DFT results

GGA-PBEsol run on wurtzite ZnS (P63mc), +6.75% shear strain between [1-100] and [0001] (remark: without LO-TO splitting) finished: highest Γ-point phonon frequency = 337 cm-1 [measured: unstrained ZnS (F-43m): highest zone-centre phonon 277 cm⁻¹ (Raman scattering at room temperature)]
r²SCAN run on HfTl2Br2I4 (C2/m, #12) (remark: without LO-TO splitting) finished: highest Γ-point phonon frequency = 199 cm-1
r²SCAN run on Al3CuLa3Ge2 (P-62m, #189) finished: formation energy per atom = -0.66 eV/atom
GGA-PBEsol run on NaRbS (P-6m2, #187) (remark: without LO-TO splitting) finished: highest Γ-point phonon frequency = 260 cm-1
PET-MAD-S 1.6 (machine-learned potential) run on AgFrF5 (C2/m, #12), (010) in-plane biaxial strain of +1% (remark: without LO-TO splitting) finished: highest Γ-point phonon frequency = 609 cm-1
r²SCAN run on ordered Sc0.25Ga0.25Al0.5N (Pm, #6), (100) in-plane biaxial strain of -0.5% finished: maximum first-shell bond length around nitrogen = 2.128 angstrom, strain perpendicular to the (100) plane = 0.447 %
GGA-PBEsol run on Au2Pd4MnMgN2 (I4/mmm, #139) (remark: not the ground state) finished: net spin moment = 0.34 μB per atom
SG4 run on AlGa2N2As (P3m1, #156), 4 GPa finished: density of states N(E) averaged over approximately E_F ± 0.4 eV = 0.161 states/eV per atom
rVV10 run on ordered HfSSe0.5Te0.5 (P3m1, #156) finished: volume = 25.4 Å³/atom
HSE run on Hf2ZrN4 (C2/m) finished: theoretical band gap = 1.83 eV
GGA-PBEsol run on AlLiS2 (P-3m1, #164) finished: static refractive index n(0) averaged over directions = 2.448, signed birefringence (n_ε − n_ω) = -0.165
SevenNet-l3i5 (machine-learned potential) run on ordered Mg0.6Zn0.4S0.8Te0.2 (P1, #1) finished: formation energy per atom = -1.05 eV/atom
HSE12s run on CoPdNi2N (P4/mmm) (remark: without LO-TO splitting) finished: highest Γ-point phonon frequency = 645 cm-1
r²SCAN+D3(BJ)-ATM run on NbLaO4 (C2/m, #12) finished: average electronic part of the relative permittivity = 4.131, static refractive index n(0) averaged over directions = 2.033 [measured: NbLaO4 (C2/c): refractive index 2.087 (at 589 nm, least principal value)]
r²SCAN-L run on Fe2SrPAs (I4mm, #107) finished: density of states N(E) averaged over approximately E_F ± 0.4 eV = 0.705 states/eV per atom
HSE run on Ga2Se2S (Cm) finished: average distance between S and its 2 nearest neighbours = 2.330 angstrom, average distance between Se and its 2 nearest neighbours = 2.390 angstrom
HSE run on Ti2BP (P63/mmc, #194) (remark: without LO-TO splitting) finished: highest Γ-point phonon frequency = 607 cm-1
r²SCAN run on RhLaAsF (P4/nmm, #129) finished: density of states N(E) averaged over approximately E_F ± 0.2 eV = 0.432 states/eV per atom
r²SCAN+rVV10 run on La2NiTe (R-3m), on the lattice of La2PtTe finished: density of states N(E) averaged over approximately E_F ± 0.2 eV = 0.596 states/eV per atom, mean Fermi velocity ⟨v_F⟩ = 2.672 10⁵ m/s
TASK run on InScS3 (R3c, #161) finished: theoretical band gap = 2.74 eV
r²SCAN run on Al9Nb2Ti (Fmmm, #69) finished: density of states N(E) averaged over approximately E_F ± 0.4 eV = 0.266 states/eV per atom
r²SCAN run on V2MoO8 (Cmm2), -2.25% uniaxial strain along [010] finished: a = 3.667 angstrom, b lattice parameter = 18.72 angstrom, theoretical density = 3.724 g cm⁻³, avg. NN distance r_NN = 1.717 angstrom, shortest bond length from Mo to its first coordination sphere = 1.687 angstrom, maximum first-shell bond length around molybdenum = 1.886 angstrom [measured: V2MoO8 (Cmm2): a = 3.62, b = 19.4, c = 4.13 Å (diffraction, on the paper's own axes)]
rVV10 run on Hf3Se4Te2 (P3m1) finished: lowest optical phonon frequency at Γ (imaginary shown as negative) = 17.47 cm-1
GGA-PBEsol run on ordered CuBS0.5Te1.5 (C2, #5) finished: formation energy per atom = 0.04 eV/atom